r2SCAN+D3(BJ) run on C3H9ClSi (space group P2_1/m, #11), +3.6% shear, axes [001] and [010] finished: mean electron effective mass = 0.54 m_e
r2SCAN+D3(BJ) run on C8H12N4 (space group P-1, #2), at 0.5 GPa finished: lowest optical phonon at the zone centre (negative if imaginary) = 77.78 cm⁻¹
r2SCAN run on SC16 gallium(III) arsenide, uniaxial strain ∥ [110]: +2% finished: energy relative to the unstrained cell = 3.087 meV/atom, uniaxial stress, positive in tension = 2.354 GPa
PET-OMAD-S (machine-learned potential) run on Pt3Pd3Rh2 (space group C222, #21) finished: lowest optical phonon at the zone centre (negative if imaginary) = 90.38 cm⁻¹
r2SCAN run on Ta4ZnSnC2 (space group P-6m2) finished: density = 12.94 g/cm³, mean distance to the nearest neighbour = 2.359 Å, lattice constant a = 3.167 Å, lattice constant c = 13.77 Å, mean distance from the Sn site to its 12 nearest neighbours = 3.066 Å
r2SCAN+rVV10 run on W2SSe3 (space group P3m1) finished: volume = 20.0 Å³/atom
HSE06 run on Cu2HfP2 (space group P-3m1) finished: density of states within about 0.2 eV of the Fermi level = 0.077 states/eV per atom
BEEF-vdW run on indium niobate (InNbO4) (space group P-1, #2) (remark: doubtful: it includes the strain energy of another functional's geometry) finished: formation energy = -2.20 eV/atom
MACE-MPA-0 (machine-learned potential) run on BaSrScFeO6 (space group F-43m) finished: volume = 13.3 Å³/atom
AM05 run on AgY2Mg (space group Fm-3m, #225) finished: density of states within about 0.2 eV of the Fermi level = 1.246 states/eV per atom, mean Fermi velocity = 2.489 10⁵ m/s
TASK run on RuLaBa2O6 (space group R-3, #148), uniaxial strain ∥ [1-100]: -1.6% finished: calculated band gap = 1.31 eV
AM05 run on HgZn3MnZr (space group R3m, #160), uniaxial strain ∥ [0001]: +2.4% finished: density of states within about 0.2 eV of the Fermi level = 0.532 states/eV per atom, spin polarisation near the Fermi level = -29.59 %, largest spin moment on one atom = 2.549 μB
PET-MAD-S 1.6+D3(BJ) (machine-learned potential) run on antimony(III) sulfide (Sb2S3) (space group P2_1/m, #11) finished: volume = 25.2 Å³/atom; vs experiment: Sb2S3 (Pnma): volume = 24.25 Å³/atom (diffraction)
PBEsol run on Au6MnTa (space group C2/m, #12) finished: density of states within about 0.2 eV of the Fermi level = 0.467 states/eV per atom, spin polarisation near the Fermi level = -22.61 %, shear modulus (Hill average) = 45.45 GPa, Young's modulus (Hill average) = 125.7 GPa, largest spin moment on one atom = 4.086 μB, Poisson's ratio (Hill average) = 0.383
r2SCAN+rVV10 run on aluminium(I) oxide (Al2O) (space group I4_1/amd, #141) finished: calculated band gap = 0.00 eV
PET-MAD-S 1.6 (machine-learned potential) run on MgCuSb (space group P63/mmc) (remark: without LO-TO splitting) finished: highest zone-center phonon frequency = 218 cm-1